DFT results

Experimentally, C4H10BrNO (P21/c) has a volume of 9.24 Å³/atom (173 K, diffraction). We ran r2SCAN+rVV10 on C4H10BrNO (P2_1/c) and found that its atomic volume is 8.9 Å³ per atom. We ran r2SCAN+rVV10 on In2S2SeSi (C2/m) and found that its atomic volume is 26.1 Å³ per atom. We ran r²SCAN on GeSe4Zn2 (I-4) and found that its atomic volume is 23.9 Å³ per atom. We ran r2SCAN+U on Co3Cu3O12Te2 (I2_13) and found that its atomic volume is 11.0 Å³ per atom. When Ca2CuIn6Sn2 (P4/mmm) is calculated with r²SCAN, the atomic volume is 24.7 Å³ per atom. When K2Ac2IrO7 (potassium actinium iridium oxide) (R-3c) is calculated with r²SCAN, the atomic volume is 15.8 Å³ per atom. When TiNb3B4 (titanium niobium boride) (Pmm2) is calculated with r²SCAN, the atomic volume is 11.2 Å³ per atom. When Cl4K6Te (Cmcm) is calculated with r2SCAN+rVV10, the atomic volume is 33.6 Å³ per atom. When the La-Co-Al compound LaCoAl11 (C2/m) is calculated with r²SCAN, the atomic volume is 16.8 Å³ per atom. When V3Cr3B8 (vanadium chromium boride) (Pmm2) is calculated with r²SCAN, the atomic volume is 8.2 Å³ per atom. We ran r²SCAN on the Sr-Rh-Ag compound Sr2RhAg2 (C2/m) and found that its atomic volume is 26.3 Å³ per atom. As measured, Mn3S12Sb4Sm2 (C2/m) has a volume of 22.05 Å³/atom (293 K, diffraction). We ran r²SCAN on Mn3S12Sb4Sm2 (P-1) and found that its atomic volume is 22.1 Å³ per atom.